First-principles data

Within MACE-MPA-0 (machine-learned potential), PtPdRu2Si4 in Pm, no. 6 is found to have a G_H of 82.28 GPa and a VRH Young's modulus of 213.7 GPa. Within MACE-MPA-0 (machine-learned potential), Cu2ScGaO4 in P-3m1, no. 164 is found to have a G_H of 45.51 GPa, a VRH Young's modulus of 122.3 GPa, a single-crystal elastic constant C11 of 184.9 GPa, a single-crystal elastic constant C12 of 76.51 GPa, a single-crystal elastic constant C13 of 89.39 GPa and a single-crystal elastic constant C33 of 347.1 GPa. Pb2SSe in R-3m was studied in DFT-PBEsol, where its G_H equals 31.41 GPa, its VRH Young's modulus equals 79.55 GPa, its single-crystal elastic constant C11 equals 96.72 GPa, its single-crystal elastic constant C12 equals 29.39 GPa and its single-crystal elastic constant C13 equals 44.24 GPa. Within DFT-PBEsol, perovskite magnesium metagermanate is found to have a G_H of 117.0 GPa, a VRH Young's modulus of 293.9 GPa, a ν (Hill average) of 0.256, a polycrystalline P-wave velocity of 8.283 km/s and a transverse wave speed c_T in a polycrystalline solid of 4.742 km/s. As measured, MgGeO3 (ilmenite structure, R-3) has a longitudinal speed of sound of 7.97 km/s (polycrystal) and a transverse speed of sound of 4.21 km/s (polycrystal). w-aluminum nitride was studied in DFT-PBEsol, where its G_H equals 119.3 GPa, its VRH Young's modulus equals 298.9 GPa, its single-crystal elastic constant C11 equals 379.8 GPa, its single-crystal elastic constant C12 equals 137.2 GPa and its single-crystal elastic constant C13 equals 107.3 GPa. As measured, it has a shear modulus of 130 GPa, a Young's modulus of 320 GPa (ceramic, hot isostatically pressed), a C11 of 410 GPa (wurtzite, 300 K), a C12 of 149 GPa (wurtzite, 298 K) and a C13 of 98.9 GPa (single crystal, 300 K). Within DFT-PBEsol, LiF in Fm-3m is found to have a G_H of 52.36 GPa, a VRH Young's modulus of 126.7 GPa, a single-crystal elastic constant C11 of 127.0 GPa, a single-crystal elastic constant C12 of 45.58 GPa and a single-crystal elastic constant C44 of 61.97 GPa. Measurements on it find a shear modulus of 49.1 GPa (298 K, ultrasonic pulse superposition), a Young's modulus of 118.64 GPa (NaCl structure, polycrystal, 298 K, Voigt-Reuss-Hill average of single-crystal constants, from single-crystal elastic constants), a C11 of 114.4 GPa (single crystal, 293 K, ultrasonic), a C12 of 47.6 GPa (295 K) and a C44 of 62.8 GPa (NaCl type, single crystal). Within PET-OMat-S (machine-learned potential), BiRuO3 in R3c, no. 161 is found to have a G_H of 54.15 GPa, a VRH Young's modulus of 144.4 GPa, a single-crystal elastic constant C11 of 267.5 GPa, a single-crystal elastic constant C12 of 173.1 GPa, a single-crystal elastic constant C13 of 103.0 GPa and a single-crystal elastic constant C33 of 138.2 GPa. Within GFN1-xTB (tight binding), Al6P5As in Pmm2, no. 25 is found to have a G_H of 36.15 GPa and a VRH Young's modulus of 92.48 GPa. Within PET-MAD-S 1.6 (machine-learned potential), Ta3Al3C5 in P63/mmc, no. 194 is found to have a G_H of 141.1 GPa, a VRH Young's modulus of 344.8 GPa, a single-crystal elastic constant C11 of 412.8 GPa, a single-crystal elastic constant C12 of 155.2 GPa, a single-crystal elastic constant C13 of 118.2 GPa and a single-crystal elastic constant C33 of 288.2 GPa. Within MEAM (force field), MgY in P-6m2 is found to have a G_H of 20.87 GPa, a VRH Young's modulus of 53.06 GPa, an energy relative to the CsCl-type phase of 152.0 meV atom⁻¹, a ν (Hill average) of 0.271, a polycrystalline P-wave velocity of 4.489 km/s and a transverse wave speed c_T in a polycrystalline solid of 2.514 km/s. As measured, MgY (Pm-3m) has a shear modulus of 26.8 GPa (Voigt average from measured stiffnesses). Within PET-OMat-S (machine-learned potential), PbO (lead(II) oxide) in P42/mmc, no. 131 is found to have a G_H of 20.06 GPa, a VRH Young's modulus of 53.65 GPa, a single-crystal elastic constant C11 of 81.06 GPa, a single-crystal elastic constant C12 of 16.88 GPa, a single-crystal elastic constant C13 of 48.55 GPa and a single-crystal elastic constant C33 of 160.0 GPa. Within MACE-MPA-0 (machine-learned potential), AuNi2 in Immm, no. 71 is found to have a G_H of 50.94 GPa, a VRH Young's modulus of 138.0 GPa, a ν (Hill average) of 0.355, a polycrystalline P-wave velocity of 4.162 km/s, a transverse wave speed c_T in a polycrystalline solid of 1.975 km/s and a Debye temperature from elastic constants of 279.1 K. Within PET-OMat-S (machine-learned potential), Mo3RuPd2Si3 in P3m1, no. 156 is found to have a G_H of 27.36 GPa, a VRH Young's modulus of 77.88 GPa, a single-crystal elastic constant C11 of 215.3 GPa, a single-crystal elastic constant C12 of 171.0 GPa, a single-crystal elastic constant C13 of 131.6 GPa and a single-crystal elastic constant C33 of 224.7 GPa. Within PET-OMat-S (machine-learned potential), AuZn in Pm-3m (on the lattice of CuZn) is found to have a G_H of 68.26 GPa, a VRH Young's modulus of 191.8 GPa, a single-crystal elastic constant C11 of 367.8 GPa, a single-crystal elastic constant C12 of 321.8 GPa, a single-crystal elastic constant C44 of 135.8 GPa and a ν (Hill average) of 0.405. LiAlS2 (lithium aluminum disulfide) in P3m1, no. 156 was studied in DFT-PBEsol, where its G_H equals 17.79 GPa, its VRH Young's modulus equals 46.95 GPa, its single-crystal elastic constant C11 equals 86.17 GPa, its single-crystal elastic constant C12 equals 40.71 GPa and its single-crystal elastic constant C13 equals 22.93 GPa. Within MACE-MPA-0 (machine-learned potential), Sn2CdZnO4 in Pm is found to have a G_H of 15.25 GPa, a VRH Young's modulus of 41.72 GPa, a ν (Hill average) of 0.368, a polycrystalline P-wave velocity of 3.467 km/s, a transverse wave speed c_T in a polycrystalline solid of 1.583 km/s and a Debye temperature from elastic constants of 209.3 K. NaPF6 in R-3 was studied in DFT-PBEsol, where its G_H equals 9.11 GPa, its VRH Young's modulus equals 20.69 GPa, its single-crystal elastic constant C11 equals 19.25 GPa, its single-crystal elastic constant C12 equals -2.89 GPa and its single-crystal elastic constant C13 equals 9.15 GPa. Within PET-OMat-S (machine-learned potential), Pt3NiSi4 in Pm, no. 6 is found to have a G_H of 64.27 GPa and a VRH Young's modulus of 171.3 GPa. Within PET-MAD-S 1.6 (machine-learned potential), KTlI2 in P-3m1, no. 164 is found to have a G_H of 5.69 GPa, a VRH Young's modulus of 14.91 GPa, a single-crystal elastic constant C11 of 16.87 GPa, a single-crystal elastic constant C12 of 10.54 GPa, a single-crystal elastic constant C13 of 10.58 GPa and a single-crystal elastic constant C33 of 21.95 GPa. ordered Hg0.5Cd0.5Se0.5Te0.5 in R3m, no. 160 was studied in DFT-PBE (remark: doubtful), where its G_H equals 12.77 GPa, its VRH Young's modulus equals 34.50 GPa, its single-crystal elastic constant C11 equals 59.56 GPa, its single-crystal elastic constant C12 equals 31.34 GPa, its single-crystal elastic constant C13 equals 25.17 GPa and its single-crystal elastic constant C33 equals 64.06 GPa. ordered W0.5Mo0.5N in P-3m1, no. 164 was studied in SevenNet-0 (machine-learned potential), where its G_H equals 128.5 GPa, its VRH Young's modulus equals 347.8 GPa, its single-crystal elastic constant C11 equals 569.2 GPa, its single-crystal elastic constant C12 equals 363.9 GPa, its single-crystal elastic constant C13 equals 216.9 GPa and its single-crystal elastic constant C33 equals 838.4 GPa. PbSrSn2O6 in P4/mmm, no. 123 was studied in DFT-PBEsol, where its G_H equals 89.86 GPa, its VRH Young's modulus equals 227.0 GPa, its single-crystal elastic constant C11 equals 299.2 GPa, its single-crystal elastic constant C12 equals 90.08 GPa and its single-crystal elastic constant C13 equals 89.70 GPa. geikielite (MgTiO3) in R-3 (on the lattice of MgGeO3) was studied in PET-MAD-S 1.6 (machine-learned potential), where its G_H equals 101.3 GPa, its VRH Young's modulus equals 263.1 GPa, its single-crystal elastic constant C11 equals 377.7 GPa, its single-crystal elastic constant C12 equals 181.6 GPa, its single-crystal elastic constant C13 equals 130.3 GPa and its single-crystal elastic constant C33 equals 328.9 GPa. zinc blende Sn0.5Ge0.5 was studied in DFT (LDA), where its G_H equals 36.99 GPa, its VRH Young's modulus equals 90.86 GPa, its single-crystal elastic constant C11 equals 91.75 GPa, its single-crystal elastic constant C12 equals 37.75 GPa, its single-crystal elastic constant C44 equals 45.67 GPa and its ν (Hill average) equals 0.228.